crystal	symmetry	case	method	remark	result	experimental value
GeSi$_{2}$O$_{6}$	No. 5	-	GGA-PBE	-	mean electron mass 0.63 electron masses	-
Sr$_{2}$ZrSnO$_{6}$	No. 83	-0.5% equibiaxial strain in (110)	GGA-PBEsol	-	volume 13.5 Å³ per atom	-
TiSnS$_{2}$Se$_{2}$	No. 8	-	PET-OMat-S (machine-learned potential)	-	bulk modulus 34 GPa	-
ReMnAl$_{2}$Sn$_{2}$	No. 115	-	GGA-PBEsol	-	net moment 0.44 μB per atom	-
InAs	-	-1% [111] uniaxial strain	r²SCAN	-	volume 28.3 Å³ per atom	unstrained InAs (F-43m): volume 27.79 Å³/atom (diffraction)
hexagonal close-packed Ag	-	+1.2% equibiaxial strain in (10$\bar{1}$0)	GGA-PBEsol	-	volume 16.9 Å³ per atom	unstrained Ag (P63/mmc): volume 17.81 Å³/atom (diffraction)
ordered LiTa$_{0.5}$Nb$_{0.5}$O$_{3}$	No. 5	under uniaxial strain of +2% in the [010] direction, other dimensions fixed	GGA-PBEsol	-	calculated smallest direct gap 3.783 eV	-
GeSi$_{5}$	No. 119	pressurized to 1 GPa	GW (G0W0@PBE)	-	calculated band gap 1.00 eV	-
CrSBr	-	2D sheet	GGA-PBE	-	electron affinity 5.39 eV	-
SiGe	Pmma	-1.6% uniaxial strain along [001]	PET-MAD-S 1.6 (machine-learned potential)	without LO-TO splitting	top optical phonon 485 cm⁻¹	Si0.5Ge0.5 (diamond-type random alloy, Fd-3m): highest zone-centre phonon 490 cm⁻¹ (film, 300 K, Raman scattering)
NbW	Cmmm	-	GGA-PBEsol	-	lattice constant a 3.205 Å; lattice constant b 4.515 Å; lattice constant c 4.540 Å; density 13.99 g/cm³; mean distance to the nearest neighbour 2.769 Å; shortest distance from W to its first shell of neighbours 2.769 Å	-
Nb$_{4}$N	No. 221	-	BLYP	-	density of states within about 0.2 eV of the Fermi level 1.097 states/eV per atom	-